Computed values

* BiSbSe2Te (R3m): r2SCAN+D3(BJ) cell parameter a 4.174 Å, c lattice constant 29.61 Å [expt.: a = 4.16, c = 29.41 Å (powder XRD of crushed crystals)]
* AcHO2 (P21/m), (100) surface, 13.0 Å film: HSEsol (remark: doubtful: it includes the strain energy of another functional's geometry) surface energy γ 0.54 J/m2
* BaCaZn (P4/mmm, #123): HSE calculated energy gap 0.00 eV
* NaBeP (P63/mmc), (11-20) surface, 7.3 Å film: SOGGA surface energy γ 1.09 J/m2
* Li3CuCl4 (R3m, #160), neutral vacant Li site (site 3 of 3), 32-atom cell: GGA-PBEsol total spin moment per cell 0.994 μB, largest local spin magnetic moment μ_spin 0.194 μB
* La2SiO5 (P21/c, #14), Ba substituting for La (7-fold site), 1 in 8: r²SCAN substitution energy E_sub 4.51 eV
* Mg2In9Ga (P4/mmm, #123), Sn substituting for In (site 1 of 4), 11.1% Sn: vdW-DF2 electronic density of states near the Fermi level (within about 0.4 eV) 0.509 states/eV per atom
* Cs3RbK2Sb2(11-20) surface (P3m1, #156), 6.1 Å film: GGA-PBEsol surface energy γ 0.16 J/m2
* Pd3Ni3GeSi5 (P4mm, #99), Fe substituting for Ni (site 2 of 3), 1 in 12: GGA-PBEsol substitution energy E_sub -0.26 eV
* ZrPtPd2 (P4/mmm, #123), neutral Pd-on-Zr antisite, 32-atom cell, from the pure elements: r²SCAN E_form 2.82 eV
* WMoSTe3 (P21/m, #11): DFT-LDA mean atomic volume 22.7 Å^3/atom
* NbMoS2Se2 (Cm, #8), two-dimensional (2D) nanosheet, 1 layer: HSEsol electronic density of states near the Fermi level (within about 0.2 eV) 0.329 states/eV per atom
* SrTiSn3 (P63/mmc, #194), vanadium substituting for Ti, 1 in 6: r2SCAN+SOC electronic density of states near the Fermi level (within about 0.4 eV) 0.517 states/eV per atom
* ZrTiMoIr (F-43m), neutral H interstitial, 32-atom cell, from the pure elements: MS-B86bl (remark: doubtful: it includes the strain energy of another functional's geometry) E_form 0.09 eV
* RhGeO4 (Cmmm), (010) surface, 12.6 Å film: vdW-DF3-opt1 work function 6.91 eV
* hexagonal TiB2(10-11) surface, 10.1 Å film: GGA-PBEsol electronic density of states near the Fermi level (within about 0.2 eV) 0.311 states/eV per atom
* Sc4PS4 (I4/m, #87), neutral vacant P site, 36-atom cell: r²SCAN average nearest-neighbor outward relaxation at the defect site 0.339 Å, max. displacement of host atoms 0.343 Å
* hcp Ni, substitutional Zn, 1 in 36: r²SCAN cell parameter a 2.451 Å, c lattice constant 4.063 Å, average distance from the dopant site to its 12 nearest neighbors 2.478 Å, lattice volume change on a per-atom basis 0.393 %
* LaCuAlSi2 (I-4m2): HSEsol electronic density of states near the Fermi level (within about 0.2 eV) 0.338 states/eV per atom
* MgZn6O7 (Imm2), neutral O vacancy (site 2 of 4), 28-atom cell, from the pure elements: r2SCAN+rVV10 E_form 4.67 eV
* Y4BSeS2 (Cmmm, #65): DFT-LDA electronic density of states near the Fermi level (within about 0.4 eV) 0.302 states/eV per atom
* La2Pt2Au (P4/mbm, #127): vdW-DF-cx (remark: doubtful) electronic density of states near the Fermi level (within about 0.2 eV) 0.515 states/eV per atom
* La2CoAg (P21/m): GGA-PBEsol electronic density of states near the Fermi level (within about 0.2 eV) 0.747 states/eV per atom, shear modulus (VRH average) 13.79 GPa, polycrystalline Young's modulus (Hill) 38.20 GPa, ν_VRH 0.385, aggregate compressional wave velocity VP 3.108 km s⁻¹, polycrystalline shear wave velocity 1.343 km s⁻¹
* PdAuO2 (P63/mmc, #194), neutral vacant Pd site, 32-atom cell, from the pure elements: HSE (remark: doubtful: it includes the strain energy of another functional's geometry) E_form -0.25 eV